First-principles data

compound & symmetry & system & theory & calculated electronic band gap [eV] & expt. \\
\hline
MgZnHfTiN$_4$ & No. 10 & biaxially strained by +2.4% in the (001) plane & HSE06 & 1.81 & - \\
In$_2$S$_2$Se & No. 109 & - & HSE06 & 2.76 & - \\
LiBeAs & P63mc & - & r²SCAN+D3(BJ) & 1.71 & - \\
RbCdBiF$_6$ & No. 149 & - & r2SCAN & 5.05 & - \\
GeGaSbSe & No. 156 & - & TPSSh & 0.71 & - \\
YHgO$_6$I & No. 149 & same cell size and shape as AcHgO$_6$I & rVV10 & 0.53 & - \\
In$_3$Ga$_5$P$_2$As$_6$ & No. 160 & biaxially strained by +1.6% in the (0001) plane & CAM-B3LYP & 2.81 & - \\
cubic magnesium germanide & - & - & r²SCANh & 0.77 & band gap 0.74 eV (extrapolated to 0 K) \\
In$_2$Al$_2$GaP$_4$As & No. 44 & - & HSEsol & 1.96 & - \\
Au$_2$ZrP$_2$ & No. 164 & - & HSE12s+SOC & 0.00 & - \\
Mg3BN3 & P4/mmm & +2.4% shear strain between [110] and [001] & HSE06 & 1.29 & - \\
LiRhNiIn & No. 216 & - & MS-B86bl & 0.00 & - \\
TaFeNiAl & No. 119 & - & HSE06 & 0.00 & - \\
Mg$_5$SSe$_4$ & No. 71 & at 2 GPa & PBEsol & 1.83 & - \\
MgZnO$_2$ & No. 8 & - & HSE06 & 3.60 & Mg0.5Zn0.5O (alloy): band gap 4.5 eV (film, metastable solid solution) \\
YGe & No. 11 & - & HSEsol & 0.00 & YGe (Cmcm): band gap 0 eV (metallic, no gap) \\